Calculated properties

Q: What does r2SCAN give for orthorhombic LiMg2TcN4 in Pmn2_1?
A: The band gap Eg neglecting spin-orbit coupling (r2SCAN) is 2.45 eV.

Task: estimate the r2SCAN result for monoclinic BaP2O6 in P2_1/c.
Answer: band gap Eg neglecting spin-orbit coupling (r2SCAN) 6.39 eV

Q: What does r2SCAN give for cubic Rb3IrH6 in Fm-3m?
A: The band gap Eg neglecting spin-orbit coupling (r2SCAN) is 3.59 eV.

Task: estimate the r2SCAN result for monoclinic C2H8NBr in P2_1/m.
Answer: band gap Eg neglecting spin-orbit coupling (r2SCAN) 5.55 eV

Task: estimate the r2SCAN result for orthorhombic SrAgScSe3 in Pnma.
Answer: band gap Eg neglecting spin-orbit coupling (r2SCAN) 1.16 eV

Task: estimate the r2SCAN result for monoclinic Cu3P11 in Cm.
Answer: band gap Eg neglecting spin-orbit coupling (r2SCAN) 0.89 eV

Task: estimate the r2SCAN result for triclinic C2H18CdN2O12S2 in P-1.
Answer: band gap Eg neglecting spin-orbit coupling (r2SCAN) 5.47 eV

Task: estimate the r2SCAN result for monoclinic LiNb3O8 in P2_1/c.
Answer: band gap Eg neglecting spin-orbit coupling (r2SCAN) 3.60 eV
When LiNb3O8 (P21/c) is measured, the band gap is 3.76 eV (powder, diffuse reflectance).

Task: estimate the r2SCAN result for tetragonal K4Mg3F10 in I4/mmm.
Answer: band gap Eg neglecting spin-orbit coupling (r2SCAN) 7.74 eV

Q: What does r2SCAN give for monoclinic RbGeIBr2 in P2_1/m?
A: The band gap Eg neglecting spin-orbit coupling (r2SCAN) is 2.91 eV.

Task: estimate the r2SCAN result for monoclinic KAu(NO3)4 in P2_1/c.
Answer: band gap Eg neglecting spin-orbit coupling (r2SCAN) 2.60 eV

Q: What does r2SCAN give for monoclinic K5HF4 in C2/m?
A: The band gap Eg neglecting spin-orbit coupling (r2SCAN) is 4.59 eV.